According to DFT-PBEsol, Cs4CrTe4 in I-42m has a directional harmonic mean hole mass ⟨1/m$_h$*⟩⁻¹ of 2.534 m_0, a highest spin moment of any atom of 2.207 Bohr magnetons, a magneto-crystalline anisotropy energy per atom (positive values indicate an easy axis) of 0.007 meV atom⁻¹, a magnetocrystalline anisotropy constant K (K > 0 for an easy axis) of 0.025 MJ/m³ and a μ$_{orb}$ of the most magnetic element of -0.006 Bohr magnetons.
According to DFT-r2SCAN, MgScAlTe$_4$ in I$\bar{4}$ has an average electron effective mass of 0.57 m_0.
At the DFT-r2SCAN level, Mn$_6$Cu$_2$In in Immm (remark: not the ground state; doubtful) shows a calculated bandgap energy of 0.00 eV.
At the DFT-PBEsol level, tetragonal MnCuCo4Sn2 in P4/mmm ((001) plane strained biaxially by +1.5%) shows a net magnetic moment μ of 0.71 μB/atom.
At the DFT-PBEsol level, Au$_4$Sc$_4$TeSe$_7$ in Pm (in the unit cell of Au$_4$In$_4$TeSe$_7$) (remark: doubtful: a control may not isolate what it is meant to, or may not be quite as described) shows a directional harmonic mean hole mass ⟨1/m$_h$*⟩⁻¹ of 0.808 m_0.
According to MACE-MPA-0 (machine-learned potential), Pd2PtSn4 in C2/m has a Voigt–Reuss–Hill shear modulus of 24.66 GPa, an E$_{VRH}$ of 66.74 GPa, a Poisson's ratio (Hill) of 0.353, a longitudinal wave speed c$_L$ in a polycrystal of 3.360 km/s, a polycrystalline transverse sound velocity of 1.601 km/s and an elastic Debye temperature θ$_D$ of 192.0 K.
At the mBEEF level, Ba$_2$ZrO$_2$Se$_2$ in I4/mmm shows a directional harmonic mean hole mass ⟨1/m$_h$*⟩⁻¹ of 0.508 m_0.
According to SOGGA11, Cs2SeS2 in Cmc21 (-2% uniaxial strain along [001]) (remark: doubtful: it relaxed to a cell whose proportions differ from the given one's by over 8%) has an atomic volume of 52.0 Å3/atom.
At the PET-OMat-S (machine-learned potential) level, V$_6$MoFe in P4/mmm ((001) plane strained biaxially by +0.8%) shows an atomic volume of 13.3 Å3/atom.
According to DFT-r2SCAN, K$_2$Sn$_2$O$_5$ in C2/m has an energy at which optical absorption first reaches 10 per micrometre of 3.415 eV, a reflectivity at 589 nm of 10.03 %, a refractive index at 589 nm of 1.925, a 589 nm extinction coefficient of 0.057, a refractive index at 193 nm of 1.667 and a 193 nm extinction coefficient of 0.393.
At the PET-OMAD-S (machine-learned potential) level, V$_6$C$_3$B in R3 shows a bulk modulus B of 244 GPa.
At the DFT-r2SCAN level, CoS in I4/m shows a density of 5.528 g/cc, an avg. NN distance r$_{NN}$ of 2.182 Å, a unit-cell parameter a of 8.294 Å, a c-axis lattice parameter of 3.179 Å and a ⟨d⟩ from the S site to its 5 NNs of 2.246 Å. Measurements on CoS (amorphous) find a density of 5.45 g/cm³.
At the DFT-PBEsol level, YPd$_2$Zn in P6$_3$/mmc shows a DOS near E$_F$ (about ±0.2 eV) of 0.458 states/eV per atom and a relative energy vs. the Pmma polymorph of -119.7 meV atom⁻¹.
At the r²SCAN+D4 level, C$_2$N$_2$Te$_3$ in Pnma (remark: doubtful) shows a directional harmonic mean hole mass ⟨1/m$_h$*⟩⁻¹ of 0.847 m_0.
At the DFT-r2SCAN level, CaLaPd2As2 in P-3m1 (on the lattice of BaLaPd2As2) shows a DOS near E$_F$ (about ±0.2 eV) of 0.233 states/eV per atom.
At the DFT-HSE06 level, α-Mg2V2O7 in P21/c (-1% uniaxial strain along [010]) shows a unit-cell parameter a of 6.630 Å, a unit-cell parameter b of 8.307 Å, a c-axis lattice parameter of 9.504 Å, a density of 3.393 g/cc, an avg. NN distance r$_{NN}$ of 1.746 Å and a minimum first-shell distance around Mg of 2.012 Å. Experiment gives Mg2V2O7 (P21/c) a = 6.599, b = 8.406, c = 9.472 Å (diffraction, on the paper's own axes). Experiment gives unstrained Mg2V2O7 (triclinic, P-1) a density of 3.26 g/cm³ (calculated from unit cell, X-ray).
According to r²SCAN+D3(BJ), C$_4$H$_3$N$_3$ in Pc has a unit-cell parameter a of 5.637 Å, a c-axis lattice parameter of 10.16 Å, a density of 1.490 g/cc, an avg. NN distance r$_{NN}$ of 1.138 Å, a conventional unit cell angle β of 97.41 ° and a minimum first-shell distance around C of 1.077 Å. When C4H3N3 (Pc) is measured, a = 5.723, b = 3.696, c = 10.244 Å (158 K, on the paper's own axes).
At the GW (G0W0 from r²SCAN) level, La$_2$TaNbO$_8$ in P2 (strained +2.25% in shear between [100] and [010]) shows a calculated bandgap energy of 5.39 eV.
According to r²SCAN+D3(BJ), C$_4$H$_5$N$_3$O$_5$ in P$\bar{1}$ (P = 3 GPa) has a calculated bandgap energy of 2.61 eV.
At the DFT-PBEsol level, Mn$_2$Fe$_3$Zn$_4$ in P$\bar{3}$m1 (P = 12 GPa) shows an atomic volume of 11.4 Å3/atom.
At the TPSS level, Cu$_2$AuInTiSe$_4$ in P$\bar{4}$2m (remark: doubtful) shows a directional harmonic mean hole mass ⟨1/m$_h$*⟩⁻¹ of 0.771 m_0.
According to HSE06+D3, C$_2$H$_{10}$BN in P2$_1$/c (P = 1.5 GPa) has a calculated bandgap energy of 7.99 eV.
At the DFT-PBEsol level, SrCu2SiS4 in P-42c (at 1.5 GPa) (remark: doubtful) shows an average electron effective mass of 0.28 m_0.
At the DFT-r2SCAN level, InAu$_2$Sb in P4/mmm (ε = +1% along [100], all other strain components zero) shows a DOS near E$_F$ (about ±0.2 eV) of 0.377 states/eV per atom, a mean Fermi velocity ⟨v$_F$⟩ of 11.02 10⁵ m/s, an energy relative to the unstrained structure of 0.879 meV atom⁻¹ and a σ (uniaxial, tension positive) of 1.138 GPa.
At the DFT-r2SCAN level, PtCoNi$_4$ in Pmmm shows an atomic volume of 11.5 Å3/atom.
At the SevenNet-l3i5 (machine-learned potential) level, Na$_2$TlAsO$_4$ in I$\bar{4}$2m shows an atomic volume of 16.5 Å3/atom.
According to r²SCAN+D3(BJ), C38H22 in P21/c (at 0.5 GPa) (remark: doubtful: two programs disagree under rVV10) has a relative volume variation of -4.043 %.
According to TPSS, Fe$_6$IrPtAl$_8$ in I4/mmm has a DOS near E$_F$ (about ±0.4 eV) of 0.782 states/eV per atom, a spin polarisation in the vicinity of the Fermi level of -47.88 % and a highest spin moment of any atom of 0.731 Bohr magnetons.
At the DFT-r2SCAN level, CuAg$_5$ in Cmmm shows a density of 10.18 g/cc, an avg. NN distance r$_{NN}$ of 2.811 Å, a unit-cell parameter a of 4.027 Å, a unit-cell parameter b of 12.05 Å, a c-axis lattice parameter of 4.053 Å and a ⟨d⟩ from the Cu site to its 12 NNs of 2.829 Å.
According to DFT-HSE06, Ru$_2$Co$_3$PtAl$_2$ in Pmmm (remark: doubtful: it relaxed to a cell whose proportions differ from the given one's by over 8%) has an atomic volume of 12.3 Å3/atom.
At the MS1 level, KAg$_3$CdC$_6$N$_6$ in P312 (+1.5% (0001) biaxial strain, out-of-plane dimension fixed) shows a calculated bandgap energy of 2.88 eV.
At the DFT-r2SCAN level, Sr$_4$GaSi$_3$ in Pmm2 (ε_[001] = -1%, uniaxial) shows a DOS near E$_F$ (about ±0.2 eV) of 0.263 states/eV per atom, an energy relative to the unstrained structure of 0.660 meV atom⁻¹ and a σ (uniaxial, tension positive) of -0.699 GPa.